Simulation summary

delafossite AgInO2 in R-3m | GAM | V/N 16 Å3/atom; vs experiment: volume = 14.63 Å³/atom (diffraction)
ordered Ga0.2Al0.8As0.4Sb0.6 in I-4m2, no. 119, -0.5% biaxial strain in the (001) plane | r2SCAN+D4 | V/N 26 Å3/atom
Nb3Mn5Co3Zn in P3m1, +0.75% uniaxial strain along [0001] | PBEsol | V/N 12 Å3/atom
Zr4InBi in Cmmm, no. 65 | PBEsol | V/N 22 Å3/atom
As2Se3 in C2/m, +2% uniaxial strain along [010] | HSE06+D3 | V/N 24 Å3/atom; vs experiment: unstrained As2Se3 (C2/m): volume = 23.13 Å³/atom (diffraction)
HfPdAg in I4mm, no. 107, -0.5% uniaxial strain along [110] | vdW-DF2 | V/N 19 Å3/atom
NaHSe in P4/nmm, no. 129 | SevenNet-l3i5+D3(BJ) (machine-learned potential) | V/N 21 Å3/atom
Sc5Cu4Al in P4/mmm, no. 123 | r²SCAN | V/N 17 Å3/atom
Al2NP in Pmma, no. 51 | rev-vdW-DF2 | V/N 14 Å3/atom
Al2Ti2O7 in C2/m | r²SCAN | V/N 11 Å3/atom
Mn2Al in I4/mmm, no. 139, -0.5% biaxial strain in the (110) plane | optPBE-vdW | V/N 12 Å3/atom
Pb4SnSe3Te2 in R3m, no. 160 | r²SCAN | V/N 31 Å3/atom
HfSn2SSe5 in P3m1, no. 156 | HSE06+D3 | V/N 26 Å3/atom
Sr3RuFe2O9 in P-3m1, no. 164, +1% biaxial strain in the (11-20) plane | r²SCAN | V/N 12 Å3/atom
Ti2InN in R3m, no. 160, -4.5% biaxial strain in the (11-20) plane | r²SCAN | V/N 14 Å3/atom
Hf2N2Se in P63/mmc, no. 194 | PBEsol | V/N 15 Å3/atom
Rb2LiBiF6 in Fm-3m, no. 225 | HSE06 | V/N 17 Å3/atom
ordered W0.5Mo0.5S2 in Cmm2, no. 35 | GFN1-xTB (tight binding) (remark: doubtful: it relaxed to a cell whose proportions differ from the given one's by over 8%) | V/N 17 Å3/atom
Mg5RhAg in P4/mmm, no. 123 | PBEsol | V/N 19 Å3/atom
AuAg4 in Immm, no. 71 | r2SCAN+rVV10 | V/N 17 Å3/atom
TaNi3 in Pmmn | MS1 | V/N 12 Å3/atom; vs experiment: volume = 12.22 Å³/atom (diffraction)
BaZrPbO5 in C2/c, no. 15 | MACE-MPA-0 (machine-learned potential) | V/N 17 Å3/atom
Nb5W4 in I4/mmm, no. 139, -0.5% biaxial strain in the (001) plane | OFR2 | V/N 17 Å3/atom
C7H10O5 in P1, at 3 GPa | r2SCAN+D3(BJ) | V/N 7 Å3/atom; vs experiment: C7H10O5 (P1) at ambient pressure: volume = 8.71 Å³/atom (100 K, diffraction)